DFT results

AM05 predicts that full-Heusler AlCo2Mn ((111) plane strained biaxially by -1.2%) has a volume per atom of 10.9 Å³ per atom.
HSE predicts that ScHf3Ti2 (Amm2) has a calculated E_gap of 0.00 eV.
r²SCAN gives NaCd2GaSe4 (I-4) (remark: without LO-TO splitting) a highest optical phonon frequency at Γ of 238 cm-1.
SCAN+rVV10 predicts that ZnNa2SiTe4 (I-4) has a harmonic mean of the directional hole effective masses of 0.428 m0.
LDA predicts that Ga2MgSe2Te2 (C2) has a harmonic mean of the directional hole effective masses of 0.238 m0.
r²SCAN predicts that Er3InC (Pm-3m) (on the lattice of Er3InO) has an average DOS within approximately ±0.2 eV of the Fermi level of 0.761 states/eV per atom, a spin polarization near the Fermi level of -84.66 % and a largest single-site spin moment (m_max) of 2.902 μB.
vdW-DF2 predicts that Cd7CaO8 (P3m1) has a ΔEf of -1.59 eV per atom.
r²SCAN+SOC predicts that Cs2CaCd2S4 (C2/m) (+1.2% uniaxial strain along [100]) has a calculated smallest direct gap of 2.455 eV.
GGA-PBEsol predicts that KLuO2 (R3m) has a lowest zone-centre optic mode frequency (negative when imaginary) of 87.64 cm-1, an average ε∞ of 3.723, an average lattice thermal conductivity at 300 K of 10.71 W/mK, a lattice contribution to the thermal conductivity normal to the c axis at 300 K of 13.79 W/mK, a c-axis lattice thermal conductivity at 300 K of 4.566 W/mK and an average κL at 300 K (isotopically pure) of 10.78 W/mK.
HSE gives AgZnCo4Zr4 (C2/m) a calculated E_gap of 0.00 eV.
MACE-MPA-0 (machine-learned potential) predicts that quaternary Heusler SnNiCoMn (+1% (001) biaxial strain, out-of-plane dimension fixed) (remark: without LO-TO splitting) has a highest optical phonon frequency at Γ of 195 cm-1.
r²SCAN predicts that ThO2 (Fm-3m) (-2.25% axial strain in the [111] direction) (remark: without LO-TO splitting) has a highest optical phonon frequency at Γ of 461 cm-1. Measurements on ThO2 (Fm-3m) find a highest zone-centre phonon of 466 cm⁻¹ (by Raman spectroscopy, on a single crystal).